DFT results

Crystal, Symmetry, Case, Functional, Result, experiment
NbTiO₄, P2₁2₁2, "double counting: following, bands: r2scan, kelvin: 600, wavelength: 5000", "r2SCAN+DMFT at 600 K with no U on the anions, paramagnetic, from the conductivity under 0.5 eV", plasma energy from the DMFT conductivity integrated up to 0.5 eV 2.27 eV, -
HfGeBr₃Cl₃, R3, -, r2SCAN, density 4.16 g cm⁻³; formation energy ΔE_cp relative to the most competing phases 58 meV atom⁻¹; atomisation energy per atom 3.67 eV per atom, -
GaBe₈Co, R-3m, spin-orbit: if heavy, r2SCAN, "phonon-limited resistivity at 300 K along the most conductive direction (r2SCAN, with any spin-orbit correction) 27.25 μΩ cm; resistivity anisotropy ρ_max/ρ_min (r2SCAN, with any spin-orbit correction) 1.00; phonon-limited resistivity at 77 K from the Ziman formula (r2SCAN, including any spin-orbit correction) 2.26 μΩ cm; phonon-limited temperature coefficient of resistivity α (300 K) 0.449 % per K; Drude momentum relaxation time of electrons at 300 K in r2SCAN, with any spin-orbit coupling correction included 11.5 fs; r²SCAN intraband plasma frequency with spin-orbit coupling correction, if any 3.95 eV", -
MoO3, P2/c, -, r2SCAN, average volume per atom 13.5 Å3/atom, MoO3 (Pnma): volume = 12.69 Å³/atom (diffraction)